{"formula": "PbTe", "sg": "Cmcm, #63", "xc": "r2SCAN-L", "volume per atom [Å³/atom]": 35.6, "observed": "PbTe (Fm-3m): volume 33.73 Å³/atom (diffraction)"}
{"formula": "Zr₃CuP", "sg": "Cmcm, #63", "xc": "hybrid DFT (HSE06)", "calculated energy gap [eV]": 0.00}